Simulation summary

Crystal, Symmetry, Case, expt., Method, Remark, Calculated E_gap [eV]
Ti4Cd, Fmmm, -, -, PBEsol, doubtful: it relaxed to a cell whose proportions differ from the given one's by over 8%, 0.00
Ge6 Pd1 Pt1 Sr2, "Amm2, orthorhombic", -, -, optB86b-vdW+U+SOC, -, 0.00
BaZnAsF, P4/nmm, on the lattice of SrZnAsF, -, PBEsol, -, 0.16
Al4 As1 In1 P4, "R3m, rhombohedral", -, -, HISS, -, 2.19
ordered MgAs0.5P3.5, "P1, triclinic", -, -, HSE06, -, 1.07
TiSiO4, Cmmm, on the lattice of SnSiO4, -, HSE06, -, 2.56
Bi1 Cs2 P1 Sr2, "P4mm, tetragonal", "(100) biaxial strain, ε = +1.5%", -, r2SCAN, -, 1.28
Ag3 Au1 Se1 Te1, "R3, rhombohedral", "ε_biax = +1.6% in the (0001) plane, all other strains zero", -, HSE06, -, 1.10
As1 Ga1 O4, "Cmmm, orthorhombic", same cell size and shape as AlAsO4, -, BLYP, -, 1.69
beta-ZrSi, -, "ε_biax = +3% in the (010) plane, all other strains zero", "unstrained ZrSi (phase not stated): band gap 0 eV (metallic, no gap)", HISS, -, 0.00
Mg5SSe4, Immm, +3.6% uniaxial strain along [010], -, HSE06, -, 2.63
Cu2 S2 Se2 Sn1 Zn1, "Fmm2, orthorhombic", -, -, r2SCAN, doubtful: the gap is so narrow that the bands may be crossed or inverted, 0.14
B7 N4 Sb3, "I-4m2, tetragonal", -, -, HSE06, -, 0.00
AlB2-type MnB2, "P6/mmm, hexagonal", +3.38% shear deformation between [0001] and [11-20], "unstrained MnB2 (P6/mmm): band gap 0 eV (a metal, no gap)", r2SCAN+rVV10, -, 0.00
ordered CaSe0.25Te0.75, "Cmmm, orthorhombic", -, -, HSE06, -, 2.36
Fr2CuCl5, P4/mmm, -, -, r2SCAN, -, 0.00
Cu3Au-type Pt3Sn, -, "ε_biax = +1% in the (111) plane, all other strains zero", -, HISS+SOC, -, 0.00
Br4 Ca1 Cl2 Mn1, "C2, monoclinic", -, -, rVV10, -, 0.68
Al1 Bi2 Ga2 In1 P2, "Amm2, orthorhombic", -, -, HSE06, -, 0.00
Ba2 Cu1 Ge6 Ni1, "Amm2, orthorhombic", same cell size and shape as Ba2CuAgGe6, -, r2SCAN, -, 0.00
ordered InAs0.4Sb0.6, "R3m, rhombohedral", "(11-20) biaxial strain, ε = +1.5%", "unstrained InAs0.4Sb0.6 (alloy, F-43m): optical gap 0.1 eV (298 K, approximate composition of gap minimum; may be raised by Moss-Burstein shift, optical absorption)", r2SCAN0, -, 0.35
In2 Se1 Sn1, "I-42d, tetragonal", -, -, optB88-vdW, -, 0.00
GaAl3Sb4, I-42m, -, -, PBEsol, -, 0.76
Br1 H1 Lu1, "R-3m, rhombohedral", same cell size and shape as LuHCl, -, r2SCAN, -, 0.00
ordered InAs0.4P0.6, "R3m, rhombohedral", -, "InAs0.4P0.6 (alloy, F-43m): band gap 0.93 eV (film, 4 K, photoluminescence)", r2SCAN+D3(BJ)-ATM, -, 0.50
Mg1 Se3 Zn2, "Cmc21, orthorhombic", -, -, optB88-vdW, -, 1.72
V4CP2N, P-3m1, -, -, HSE12, -, 0.00
La3 S1 Se2 Te3 Tl3, "Cm, monoclinic", -, -, HSE06, -, 1.96
rutile GeO2, "P42/mnm, tetragonal", +1.6% [110] uniaxial strain, "unstrained GeO2 (rutile, P42/mnm): band gap 4.68 eV", HSE06, -, 3.59
Ag1 Al1 Hf1 Pd1, "F-43m, cubic", -, -, HISS, -, 0.00
Cr1 Nb5, "Cmmm, orthorhombic", at 15 gigapascals, -, r2SCAN, -, 0.00
Al1 Cd1 Ga1 Sc1, "Pmmm, orthorhombic", same cell size and shape as ScZnGaAl, -, r2SCAN+SOC, -, 0.00